Calculated properties

Experiment gives SbBr3 (P212121) at ambient pressure a volume of 34.39 Å³/atom (diffraction). According to rVV10, triclinic SbBr₃ (P1̄, triclinic) (at 3 GPa) has a mean atomic volume of 30 Å³ per atom. When unstrained Mg2Si (Fm-3m) is measured, the volume is 21.22 Å³/atom (diffraction). According to HSE06 hybrid DFT, antifluorite Mg₂Si (biaxial ε∥ = +1.5%, (110) plane) has a mean atomic volume of 22 Å³ per atom. According to PET-OMat-S (machine-learned potential), CdAl4As4Te (R3m) has a mean atomic volume of 26 Å³ per atom. At the r2SCAN meta-GGA level, orthorhombic YCuAl₂ intermetallic (Cmcm, orthorhombic) shows a mean atomic volume of 18 Å³ per atom. At the r2SCAN+D3(BJ)+SOC level, rhombohedral sodium radium phosphide Na₄RaP₂ (R3̄m, rhombohedral) shows a mean atomic volume of 26 Å³ per atom. At the MACE-MPA-0 (machine-learned potential) level, rhombohedral lithium lutetium niobium oxide LiLu₂NbO₆ (R3, rhombohedral) shows a mean atomic volume of 13 Å³ per atom. At the CHGNet 0.3.0 (machine-learned potential) level, trigonal Pb₂SnSTe₂ (P3m1, trigonal) shows a mean atomic volume of 32 Å³ per atom. Measurements on unstrained Mn (I-43m) find a volume of 12.21 Å³/atom (298 K, diffraction). According to DFT (PBEsol), rhombohedral Mn (R3̄m, rhombohedral) (biaxial ε∥ = -2%, (0001) plane) has a mean atomic volume of 10 Å³ per atom. According to r2SCAN meta-GGA, Sr4CdCuP2As2 (Pm) has a mean atomic volume of 28 Å³ per atom. According to DFT (PBEsol), monoclinic cadmium mercury selenide Cd₂HgSe₃ (Cc, monoclinic) (biaxial ε∥ = +0.75%, (001) plane) has a mean atomic volume of 29 Å³ per atom. At the r2SCAN+rVV10 level, InB4PAs4 (I-4) shows a mean atomic volume of 15 Å³ per atom. At the HSE06 hybrid DFT level, monoclinic silver indium gallium fluoride Ag₂InGaF₆ (C2/m, monoclinic) shows a mean atomic volume of 15 Å³ per atom. At the DFT (PBEsol) level, Li2AlGaI8 (C2) (+0.75% uniaxial strain along [001]) shows a mean atomic volume of 39 Å³ per atom. At the rVV10 level, trigonal Hf₂TaSe₃Te₃ (P3m1, trigonal) (biaxial ε∥ = -3%, (0001) plane) shows a mean atomic volume of 26 Å³ per atom. At the r2SCAN meta-GGA level, monoclinic strontium calcium magnesium sulfide SrCaMgS₃ (C2/c, monoclinic) shows a mean atomic volume of 23 Å³ per atom. According to vdW-DF-cx, AuSnSb (P3m1) (at 3 GPa) has a mean atomic volume of 24 Å³ per atom. According to DFT (PBEsol), tetragonal Ga₄GeSb₂Te (I4̄2m, tetragonal) has a mean atomic volume of 27 Å³ per atom. At the r2SCAN meta-GGA level, monoclinic In₃AlP₃Sb (Cm, monoclinic) shows a mean atomic volume of 26 Å³ per atom. At the vdW-DF2 level, rhombohedral LaAgGa₂ intermetallic (R3̄m, rhombohedral) shows a mean atomic volume of 25 Å³ per atom. According to DFT (PBEsol), CdSnZn2Te4 (I-4) has a mean atomic volume of 33 Å³ per atom. At the PET-OMAD-S (machine-learned potential) level, cubic platinum palladium silicide PtPdSi (F4̄3m, cubic) shows a mean atomic volume of 15 Å³ per atom. At the LAK level, cubic MgHfNi₄ intermetallic (F4̄3m, cubic) shows a mean atomic volume of 14 Å³ per atom. According to PET-MAD-S 1.6 (machine-learned potential), tetragonal GeSe₂ (I4̄2d, tetragonal) (biaxial ε∥ = +3%, (110) plane) has a mean atomic volume of 29 Å³ per atom. At the vdW-DF-cx level, tetragonal Zr₆WPt intermetallic (I4/mmm, tetragonal) shows a mean atomic volume of 20 Å³ per atom.